First-principles data

When Mg2CdS3 (Cmc2_1, no. 36) (temperature: 300, mass of: Cd, mass: 200.6) is calculated with Boltzmann equation in r2SCAN+rVV10, with Cd's mass set to 200.6, the average lattice thermal conductivity at room temperature (BTE, r2SCAN) with the atomic mass of one element changed is 7.13 W m⁻¹ K⁻¹, the maximum directional κ_L at room temperature from the r2SCAN phonon Boltzmann transport equation with one element's mass modified is 8.11 W m⁻¹ K⁻¹, the minimum over directions of the lattice thermal conductivity κ_l at room temperature from r2SCAN Boltzmann transport with mass substitution on one element is 6.48 W m⁻¹ K⁻¹, the r2SCAN-BTE phonon thermal conductivity anisotropy factor (highest/lowest direction) at room temperature after changing the atomic mass of one element is 1.25, the isotopically pure average lattice thermal conductivity at room temperature (r2SCAN, BTE, one element's mass changed) is 7.39 W m⁻¹ K⁻¹ and the mean fractional linewidth ⟨Γ/ω⟩ at room temperature from the phonon BTE (r2SCAN, one element assigned a different mass) is 1.17 %.
When mullite-type SmMn2O5 is calculated with r2SCAN, the formation energy per atom is -2.71 eV per atom.
We ran HSE06, with r2SCAN's spin-orbit correction on KSb2Se4 (P-1) (wavelength: 780, thickness: 2500, diameter: 30, bias: 5, gap: HSE06, bands: semilocal, hole mobility: 5, permittivity: 16) (remark: with an input set by hand) and found that its calculated absorber energy bandgap (E_g) in the photodiode is 1.59 eV.
We ran r2SCAN on La11Ir4In9 (Cmmm, no. 65) and found that its G-modulus is 28 GPa and its Young's modulus of elasticity is 73 GPa.
When a (20-21)-oriented surface of hexagonal close-packed V is calculated with r2SCAN, the surface energy per unit area is 1.73 J m⁻². Experiment gives V (bcc, Im-3m) a mean surface energy of 2.5 J/m².
When MgGa2S4 (P-3m1, no. 164) is calculated with r2SCAN+rVV10, the formation energy per atom is -1.08 eV per atom.
We ran r2SCAN on Ti3MoGa2 (Cmmm) and found that its CIELAB a* − b* is -2.7.
We ran r2SCAN+U on K2CoO2 (P21/c) and found that its maximum local magnetic moment is 2.29 μB, its μ_0M is 0.00 T and its energy advantage of parallel spin alignment over the best alternative arrangement is -53 meV per magnetic atom.
We ran r2SCAN on MnAl12 (Im-3, no. 204) and found that its magnetic moment is 0.00 μB/atom.
We ran r2SCAN+U on GdV2O4 (Fddd, no. 70) and found that its density ρ is 6.66 g/cm³ and its E_hull (compound itself excluded from the hull) is 54 meV atom⁻¹.
When BeAl2Te4 (I-4, no. 82) is calculated with HSE06, the formation energy per atom is -0.55 eV per atom.
When V3MoO6 (R3) is calculated with HSE06, on the structure from r2SCAN+U+rVV10, of the electrons alone, at long wavelengths, the optical birefringence is 0.143 and the refractive index is 2.568.
When Ca2PtGe3 (P6/mmm, no. 191) is calculated with r2SCAN, the width of the transparency window above the lowest plasmon is 0.31 eV, the energy width of the hyperbolic regime is 0.00 eV, the C* is 6, the color coordinate L* is 72.8, the a* (redness/greenness) is -6 and the CIE b* is 0.0.
We ran r2SCAN+rVV10 on Pr2Tb3Ga4 (Pnma, no. 62) (wavelength: 633, thickness: 10) and found that its CIE b* is 11, its C* is 12, its solar absorptance of a flat surface is 46 %, its daylight transmittance at a film thickness of 10 nm is 40 %, its energy width of the hyperbolic regime is 0.00 eV and its absolute reflectance anisotropy between polarizations at 633 nm is 10 points.
When Bi2O2(SO3) (Pc) is calculated with r2SCAN, the formation energy per atom is -1.34 eV per atom.
When Ba2InSbSe5 (Cmc2_1, no. 36) is calculated with r2SCAN+rVV10, the V/N is 29.9 Å3/atom. Experiment gives it a volume of 29.56 Å³/atom (153 K, diffraction).
When Th2NiIr (P2_1/m, no. 11) is calculated with phonons alone in r2SCAN, at 300 K, the electron mean free path λ at room temperature (r2SCAN) is 8.0 nm.
When Y4Ir3Ge (Amm2, no. 38) is calculated with r2SCAN with spin-orbit coupling, the Fermi-surface-averaged spin splitting in r²SCAN is 76 meV.
We ran r2SCAN+rVV10 with independent particles and r2SCAN+rVV10's gap on InNb3O9 (P2_1, no. 4) (gap: own, wavelength: 589, thickness: 500) and found that its difference in optical absorption threshold between polarizations is 0.05 eV, its α(589 nm) is 0.00 per μm, its maximum theoretical power conversion efficiency (PCE) of a solar absorber layer 500 nm thick is 1.0 %, its IPA optical dielectric constant is 5.74 and its Abbe number (ν_d) is 13.9.
When Ti2Sn3O10 (Cmmm, no. 65) is calculated with DD-r2SCANH with spin-orbit coupling, the calculated bandgap energy is 4.18 eV.
When CoNiPt2 (P4/mmm, no. 123) is calculated with r2SCAN, the density ρ is 15.84 g/cm³, the E_hull (compound itself excluded from the hull) is -4 meV atom⁻¹, the cohesive energy per atom is 5.33 eV per atom and the electronic DOS g(E_F) is 0.72 per eV per atom.
When calcium ferrite-type MgAl2O4 (Pnma, no. 62) is calculated with harmonic phonons in HSE06 (as a correction to r2SCAN's), the HSE06 rms displacement of O along one axis at 298 K is 0.062 angstrom and the average vibrational frequency of oxygen atoms with the HSE06 hybrid functional is 514 cm-1.
When a (1 1 0)-oriented surface of Lu3InS6 (Cmc2_1, no. 36) is calculated with r2SCAN+rVV10, the ionization potential (IP) is 6.13 eV.
We ran r2SCAN on Hg2PbGeP4 (I-4, no. 82) and found that its mean free path above which phonons carry half of the heat at room temperature (Boltzmann transport, r²SCAN) is 83.4 nm and its four-phonon (4ph) share of scattering among the phonons responsible for heat transport at room temperature from the Peierls–Boltzmann equation in r2SCAN is 24.6 %.
When Cu2ZnSnTeSe3 (P1) (temperature: 300) is calculated with Boltzmann equation in r2SCAN, the isotropic average of the lattice thermal conductivity tensor at room temperature (Boltzmann transport, r2SCAN meta-GGA) is 6.05 W m⁻¹ K⁻¹, the 300 K lattice thermal conductivity (LTC) in the lowest-κ direction from r2SCAN Boltzmann transport calculations is 5.75 W m⁻¹ K⁻¹, the κ_ph anisotropy ratio (max/min, 300 K, r2SCAN-BTE) is 1.11, the r2SCAN average phonon linewidth-to-frequency ratio at room temperature is 2.4 % and the off-diagonal share of the lattice thermal conductivity at room temperature from r2SCAN Boltzmann transport is 1.79 %.
We ran r2SCAN+U+rVV10 on CsBiMnCl6 (P312, no. 149) and found that its G-modulus is 5 GPa and its Young's modulus of elasticity is 14 GPa.
We ran r2SCAN+U on the (100) surface of V2SiO4 (Fd-3m) (remark: may be polar) and found that its surface energy per unit area is 1.73 J m⁻².
We ran r2SCAN with independent particles and HSE06's gap, at long wavelengths on CaZr(BO3)2 (R-3, no. 148) and found that its independent-particle birefringence Δn in the long-wavelength limit is 0.069 and its static refractive index in the independent-particle approximation is 1.77.
When SrSc2Se4 (Fd-3m, no. 227) is calculated with PBEsol, with the gap widened to HSE06's, the high-frequency dielectric constant with the band gap corrected to the HSE06 value is 5.7 and the static relative permittivity ε_r with the bandgap opened to match HSE06 is 18.3.
We ran r2SCAN+rVV10 on CuAu-I GaAlAs2 and found that its G-modulus is 46 GPa and its Young's modulus of elasticity is 115 GPa.
We ran r2SCAN+rVV10 on PtTh3Te2 (P4/mmm) (remark: the magnetic order is undecided) and found that its magnetic moment is 0.00 μB/atom.
We ran PBEsol on Sc4Zn (C2/m) and found that its magnetic moment is 0.00 μB/atom.